Simulation summary

Compound, Symmetry, lab value, Method, Remark, Result
FGaHN, "P3m1, no. 156", -, r²SCAN+rVV10, -, crystal density 4.27 g/cm3; decomposition energy ΔE_d (compound minus competing phases) 16 meV atom⁻¹; atomisation energy per atom 4.15 eV atom⁻¹
CsF6NaPb, "F-43m, no. 216", -, r²SCAN, -, net magnetization 0.00 μ_B/atom
HgZn3Al2, P63/mmc, -, r²SCAN, -, cell volume per atom 16.5 A^3/atom
Hf2N3Na, "Cmcm, no. 63", -, r²SCAN, -, CBM effective mass 0.32 m_0
Cu2KTe2, "I4/mmm, no. 139", -, PBEsol, -, net magnetization 0.00 μ_B/atom
Ca3HgO4, "C2/m, no. 12", -, r²SCAN+rVV10, -, net magnetization 0.00 μ_B/atom
Hf2SeTe, "P4mm, no. 99", -, r²SCAN+rVV10, -, formation energy from the elements -1.02 eV atom⁻¹
AlIrSi, "F-43m, no. 216", -, "r²SCAN, for the best-conducting or the mean polarisation", above a zero of ε1 at 2.45 eV that is too damped to count, lowest plasmon energy (best-conducting or mean polarization) 21.18 eV
ClF5H4, "P21, no. 4", -, r²SCAN+D4, -, formation energy from the elements -1.42 eV atom⁻¹
ITe2W, "Pmmn, no. 59", -, r²SCAN+rVV10, -, net magnetization 0.00 μ_B/atom
LiLaTiO4, P4/nmm, -, r²SCAN, -, high-frequency relative permittivity 4.58; lowest optical phonon frequency 76 cm^-1; highest zone-centre phonon wavenumber with the longitudinal-optical (LO) correction 885 cm^-1; ν(Li) for oscillation in unison with its own images 391 cm^-1
Mn3NZn, "Pm-3m, no. 221", volume 11.88 Å³/atom (diffraction), PBE, -, cell volume per atom 11.2 A^3/atom